Within PET-OMat-S (machine-learned potential), a neutral antimony-on-germanium antisite defect (SbGe) in Ge1 Sb4 Te4 in P-3m1, trigonal (36-atom cell, from the pure elements) is found to have a defect formation energy of 0.31 eV.
Experiment gives unstrained AlN (wurtzite, P63mc) a band gap of 6.2 eV (298 K). wurtzite AlN (under +0.75% of biaxial strain in the (0001) plane) was studied in DFT-PBEsol, where its calculated largest spacing between adjacent energy levels near the Fermi level equals 3.950 eV and its calculated gap between the highest occupied and lowest unoccupied levels equals 3.950 eV.
the (001) C1 N2 Ti3 surface in Immm, orthorhombic (18.2 Å film) was studied in DFT-PBE, where its mean density of states in a window of roughly ±0.2 eV centred on E$_{F}$ equals 0.380 states/eV per atom.
As measured, S1 Se1 W1 (P3m1) has an optical gap of 1.89 eV (film, 1 layer, 4 K, reflectance contrast and photoluminescence). A neutral sulfur monovacancy (VS) (site 2 of 2) in S1 Se1 W1 in P-6m2, hexagonal (48-atom cell) was studied in PBE0@PBE, where its calculated largest spacing between adjacent energy levels near the Fermi level equals 1.487 eV and its calculated gap between the highest occupied and lowest unoccupied levels equals 1.487 eV.
The (100) surface of MnP-type PtGe in Pnma (11.4 Å film) was studied in DFT (LDA), where its nearest-neighbor distance averaged over all atoms equals 2.460 Å, its slab thickness d between the centres of the outermost atoms equals 10.53 Å and its smallest interatomic separation equals 2.417 Å.
Aluminum at the germanium position (AlGe) in Ge2 Nb1 Si2 Ti3 in Pmmm, orthorhombic (25% Al) was studied in MS2, where its mean density of states in a window of roughly ±0.4 eV centred on E$_{F}$ equals 0.576 states/eV per atom.
In the lab, SnO (P4/nmm) shows an electron affinity of 3.8 eV (printed film about 4 nm thick, UPS). A free-standing 2D crystal of tin oxide (SnO) in Pmn2$_{1}$, orthorhombic (4 layers) was studied in DFT (LDA), where its electron affinity χ equals 3.73 eV.
Within DFT-PBEsol, the (11-20) Ga2 P1 Sb1 surface in P3m1, trigonal (4.1 Å film) is found to have a nearest-neighbor distance averaged over all atoms of 2.369 Å, a slab thickness d between the centres of the outermost atoms of 2.958 Å and a smallest interatomic separation of 2.291 Å.